Simulation summary

trigonal ZrNb4CrN6 (No. 156); DFT (PBE); net moment 0.18 μB per atom
hexagonal Ba2CuS3 (No. 174); DFT (PBEsol); net moment 0.16 μB per atom
orthorhombic Cu3Co (No. 25); rSCAN; net moment 0.46 μB per atom
orthorhombic VNb2TaO8 (No. 65); DFT (PBEsol); net moment 0.26 μB per atom
rhombohedral NaLa2FeO6 (No. 148); HSE06 hybrid DFT; net moment 0.30 μB per atom
FeCo2Ni4Au (Pmm2); DFT (PBE); net moment 1.06 μB per atom
AuCo4In3 (P-6m2), at 7.5 GPa; DFT (PBE); net moment 0.82 μB per atom
orthorhombic Sc2Fe3Ge5 (No. 72); DFT (PBE); net moment 0.00 μB per atom
L10 MnGa, under biaxial strain of +1.5% in the (001) plane, other dimensions fixed; DFT (PBEsol); net moment 1.22 μB per atom
trigonal TiSi3C3Sn (No. 156); DFT (PBEsol); net moment 0.04 μB per atom
rhombohedral CrFeCo6Si8 (No. 146); DFT (PBE); net moment 0.16 μB per atom
Hg2CuTi-type Mn2CoGe; DFT-LDA; net moment 0.75 μB per atom [experiment: saturation moment per atom = 0.7475 μB (polycrystal, 5 K, SQUID)]
monoclinic KLiMn3O6 (No. 5), external pressure of 8 GPa; DFT (PBEsol); net moment 0.27 μB per atom
AlCoPtNi (Pmmm), +1% uniaxial strain along [001]; DFT-LDA; net moment 0.40 μB per atom
orthorhombic RbCeOSe (No. 25), (001)-plane biaxial strain: +1.2%; DFT (PBEsol); net moment 0.25 μB per atom
tetragonal Ti2CoCu (No. 123), (100)-plane biaxial strain: -0.5%; DFT-LDA (remark: doubtful); net moment 0.00 μB per atom
cubic MoSe2 (molybdenum diselenide) (No. 205), external pressure of 3 GPa; DFT (PBEsol); net moment 0.57 μB per atom
CuF2 (copper(II) fluoride), atomically thin sheet, ε_biax = -1.2% in plane; DFT (PBEsol); net moment 0.00 μB per atom
Fe2PBi (P-6m2), at 5 GPa; DFT (PBEsol); net moment 0.47 μB per atom
rhombohedral YCrO3 (yttrium chromite) (No. 167), (0001)-plane biaxial strain: -1.5%; DFT (PBE); net moment 0.00 μB per atom
CeCuZn (Imm2); PBE+D3(BJ); net moment 0.22 μB per atom
Heusler Co2NiGe (No. 225); DFT (PBE); net moment 0.66 μB per atom
rhombohedral NaFeO2 (sodium ferrite) (No. 166), under uniaxial strain of -0.8% in the [0001] direction; DFT (PBEsol); net moment 0.25 μB per atom
rhombohedral Mn2FeTe3 (No. 155), under biaxial strain of -2.25% in the (0001) plane, other dimensions fixed; DFT (PBE); net moment 1.50 μB per atom